Computed values

crystal	space group	system	method	remark	result	measured
Co₆ZnGeC₂	P4/mmm	-	LDA	-	calculated density 8.785 g/cc; average nearest-neighbor distance 1.966 Å; unit-cell parameter a 3.648 Å; lattice constant c 7.322 Å; mean Co-site bond distance (CN = 2) 1.830 Å	-
chalcopyrite CdSnP2	I-42d	-	HSE06	-	calculated band gap 1.16 eV	band gap 1.14 eV
GeF2	Fm-3m	-	LDA	-	V/N 13.0 Å3/atom	GeF2 (P212121): volume 16.73 Å³/atom (diffraction)
Ba₂LaTaO₆	R3̄	-	GGA-PBEsol	-	softest optical mode frequency at q = 0 (negative if unstable) 31.34 cm-1	-
Sr₂FeGaF₉	P2₁	-	PBE+U	-	total magnetic moment per atom 0.31 Bohr magnetons per atom	-
Ba₂TiRuO₆	P4/mmm	-	r²SCAN	-	total magnetic moment per atom 0.20 Bohr magnetons per atom	-
FeAu₂Ni	P4/mmm	-	GGA-PBEsol	not the ground state	formation energy 0.16 eV/atom	-
Mo₂P₃F₃	Cmmm	at 3 gigapascals	r2SCAN+SOC	-	calculated band gap 0.00 eV	-
Fe₃N₄	Fd3̄m	-	GGA-PBEsol	-	total magnetic moment per atom 0.42 Bohr magnetons per atom	-
anatase-type ZrO₂	I4₁/amd	-	GW (G0W0 from PBE)	-	calculated minimum direct energy gap 5.852 eV	ZrO2 (monoclinic, P21/c): smallest direct gap 5.3 eV (electron energy loss spectroscopy)
Co₂Pd	Immm	biaxial ε∥ = -3%, (001) plane	GGA-PBEsol	-	V/N 11.6 Å3/atom	-
NaSrHfBiO₆	F4̄3m	-	PBE0	-	calculated band gap 3.97 eV	-
Mg₂GeSiO₆	R3	-	rigid-ion Morse (force field)	-	G_VRH 88.36 GPa; VRH Young's modulus 230.1 GPa; C11 382.3 GPa; C12 158.7 GPa; C13 88.77 GPa; C33 327.3 GPa	-
NiCuAl	F4̄3m	-	PET-OMat-S (machine-learned potential)	-	V/N 14.3 Å3/atom	-
Cs2Au2I3Cl3	Fmm2	-	GGA-PBE	-	formation energy -0.95 eV/atom	-
GaAlNSb	R3m	-	PET-OMat-S (machine-learned potential)	without LO-TO splitting	highest-frequency Γ mode without LO–TO splitting 648 cm-1	-